Computed values

Within PBEsol, a film, in (110) orientation, of titanium telluride (TiTe4) (thickness ≈ 14 Å, S substituted for the outermost Te) (remark: doubtful) is found to have a mean density of states in a window of roughly ±0.2 eV centred on EF of 0.328 states/eV per atom.

Within rVV10, Nb_Hf (site 2 of 3) in Hf3ZrS7Se (Pm) (site fraction 1/6) (remark: doubtful) is found to have a substitution energy E_sub of 2.1 eV.

Within HSE12s, V_Cu^{0} in yttrium nickel copper phosphide (Y2Ni4CuP3) (P-4m2) (cell size N_atoms = 40) is found to have a mean density of states in a window of roughly ±0.4 eV centred on EF of 0.308 states/eV per atom.

Within rVV10, a 2D sheet of molybdenum telluride (MoTe2) (P-6m2) (2-layer) is found to have an electron band mass of 0.62 mₑ.

Mn_Ru in Ta3Ru intermetallic (Pm-3n) (site fraction 1/8) was studied in PBEsol, where its mean density of states in a window of roughly ±0.4 eV centred on EF equals 0.658 states/eV per atom.

A (1 0 0)-oriented surface of magnesium nickel silicide (MgNiSi) (P4/nmm) (5.8 Å thick film) was studied in WC (remark: doubtful), where its mean density of states in a window of roughly ±0.2 eV centred on EF equals 0.595 states/eV per atom.

L12 Fe3Ge was studied in PBEsol+DMFT, where its largest long-lived d-shell local moment in the paramagnetic state equals 1.759 μ_B and its highest instantaneous on-site magnetic moment of the d electrons equals 2.313 μ_B.

A (10-11)-oriented surface of Ir2Cu3 intermetallic (R-3m) (9.2 Å thick film) was studied in HISS, where its work function Φ equals 4.9 eV.

Sn_i^{0} in Y3Pt12Sn intermetallic (P4/mmm) (cell size N_atoms = 32) was studied in HSE06, where its mean density of states in a window of roughly ±0.4 eV centred on EF equals 0.303 states/eV per atom.

A (0 0 1)-oriented surface of barium cadmium oxide (BaCdO2) (Pnma) (6.0 Å thick film) was studied in PBEsol, where its E_surf equals 0.8 J/m².

A (1 1 0)-oriented surface of HfNbMnCo intermetallic (F-43m) (8.7 Å thick film) was studied in optB88-vdW, where its mean density of states in a window of roughly ±0.2 eV centred on EF equals 1.079 states/eV per atom, its spin polarisation near the Fermi level equals -9.44 % and its maximum site-projected spin moment equals 2.604 μ_B.

A (11-20)-oriented surface of SrHgPb intermetallic (P63mc) (5.0 Å thick film) was studied in HSE06, where its IP equals 3.4 eV.

A (1 0 0)-oriented surface of Ag3Cu intermetallic (P4/nmm) (5.7 Å thick film) was studied in LDA, where its mean density of states in a window of roughly ±0.2 eV centred on EF equals 0.279 states/eV per atom.

A (0 1 0)-oriented surface of Sr2Au3Ag intermetallic (Cm) (4.7 Å thick film) was studied in r²SCAN+SOC, where its mean density of states in a window of roughly ±0.2 eV centred on EF equals 0.292 states/eV per atom.

Within PET-OMat-S (machine-learned potential), Al_Cu in CuCNS (P63mc) (site fraction 1/18) is found to have a substitution energy E_sub of -0.1 eV.

Within PBEsol, F substituting for O (site 4 of 12) in BaPdI4O12 (P1) (4.17% F) (remark: doubtful: the result may have an error that comes from the set-up or the analysis) is found to have a maximum site-projected spin moment of 0.137 μ_B.

V_S^{0} in WSSe (Pnma) (24-atom supercell, referenced to the pure elements) was studied in r²SCAN+D3(BJ), where its defect formation enthalpy ΔHf equals 3.7 eV.

Within HSE06, chalcopyrite GaAlAs2(1 1 0) surface (I-42d) (6.0 Å thick film) is found to have a theoretical Eg of 0.9 eV.

Within SevenNet-0 (machine-learned potential), Fe4CoAl2 intermetallic (R-3m) is found to have an isotropic shear modulus μ (Hill approximation) of 62.41 GPa, a modulus of elasticity (Hill average) of 164.1 GPa, an elastic stiffness c11 of 258.4 GPa, an elastic stiffness c12 of 109.1 GPa, an elastic stiffness c13 of 75.12 GPa and an elastic stiffness c33 of 288.9 GPa.

Within BEEF-vdW, Zr_La in lanthanum copper oxide (LaCuO3) (Ama2) (site fraction 1/8) is found to have a substitution energy E_sub of -0.3 eV.

Within HSE12s, zirconium carbide (Zr2C) (P-3m1) is found to have a mean density of states in a window of roughly ±0.4 eV centred on EF of 0.572 states/eV per atom.

Within r2SCAN, BaCaRh4In2 (P2/m) is found to have a mean density of states in a window of roughly ±0.4 eV centred on EF of 0.694 states/eV per atom and a mixing enthalpy with respect to R-3m BaRh2In and R-3m CaRh2In of 10.45 meV per atom.

SrRhPF (P4/nmm) was studied in HSE06, where its mean density of states in a window of roughly ±0.4 eV centred on EF equals 0.363 states/eV per atom.

Within rVV10, Ta4SbS7 (P-3m1) (far pair) is found to have a mean density of states in a window of roughly ±0.4 eV centred on EF of 0.691 states/eV per atom and a pair interaction energy (negative = attractive) of 0.085 eV.

As measured, Fe2Al3Si (Fd-3m) has a = 10.806 Å (single crystal, single-crystal X-ray diffraction). Within r2SCAN, Fe2Al3Si (Fd-3m) is found to have a cell length a of 10.67 angstrom.

SnGeSi4N8 (Pm) was studied in r²SCAN+rVV10 (remark: doubtful: it includes the strain energy of another functional's geometry), where its mixing enthalpy with respect to Pm SnSi2N4 and Pm GeSi2N4 equals 13.73 meV per atom.

Mg_Zn^{0} (site 1 of 2) in magnesium cadmium zinc telluride (MgCd4Zn2Te7) (Imm2) (cell size N_atoms = 28) was studied in HSE06, where its theoretical largest energy gap near the Fermi level equals 1.922 eV and its theoretical HOMO-LUMO gap equals 1.922 eV.

A (0 1 0)-oriented surface of silver aluminum sulfide (AgAlS2) (Pna21) (15.7 Å thick film) was studied in mBEEF, where its IP equals 6.5 eV.

N_i^{0} in MgRh2Ni intermetallic (I-4m2) (32-atom supercell, referenced to the pure elements) was studied in r2SCAN, where its defect formation enthalpy ΔHf equals 0.4 eV.

TiNbVSn intermetallic (F-43m) was studied in PBEsol, where its total magnetic moment per atom equals 0.0 μB/atom.

A neutral Sb vacancy (site 3 of 3) in CdSb6S8I4 (P-1) (38-atom cell, from the pure elements) was studied in r2SCAN (remark: doubtful: it includes the strain energy of another functional's geometry), where its defect formation enthalpy ΔHf equals 3.3 eV.

Within HSE06, a (1 0 0)-oriented surface of tantalum niobium phosphide (Ta3NbP4) (Imm2) (4.9 Å thick film) (remark: doubtful: it includes the strain energy of another functional's geometry) is found to have an E_surf of 2.6 J/m².